SevenNet-l3i5 (machine-learned potential) gives CaNi3Si2 (space group P6/mmm) a ΔH_f of -0.65 eV atom⁻¹.
GAM gives IrRu8 (space group I4/mmm) an average DOS within approximately ±0.2 eV of the Fermi level of 1.137 states/eV per atom.
r2SCAN+SOC predicts that BaGa2Ni (space group Cmcm) has an average DOS within approximately ±0.2 eV of the Fermi level of 0.565 states/eV per atom.
Measurements on BiF3 (Fm-3m) find a volume of 12.10 Å³/atom (295 K, diffraction). rev-vdW-DF2 predicts that BiF3 (space group Cmcm) has a volume per atom of 13.7 Å^3/atom.
r²SCAN predicts that CoNi2PtSi4 (space group Pm) (under uniaxial strain of -2% in the [100] direction) has a lattice parameter a of 5.104 Å, a lattice parameter b of 3.402 Å, a unit cell dimension c of 5.763 Å, a D_calc of 8.030 g/cm^3, a mean nearest-neighbor separation of 2.287 Å and a minimum first-shell distance around Co of 2.288 Å.
r²SCAN gives NaScSn2O6 (space group P4/mmm) a directional harmonic mean hole mass ⟨1/m_h*⟩⁻¹ of 1.527 m_0.
PBEsol gives Ru2NiPtSi2 (space group P4/mmm) a lowest zone-center optical phonon frequency (negative if imaginary) of 92.95 1/cm.
r²SCAN gives AgMnSe4SnZn (space group C2) (collinear up-up-down state) a net magnetization of 0.17 Bohr magnetons per atom.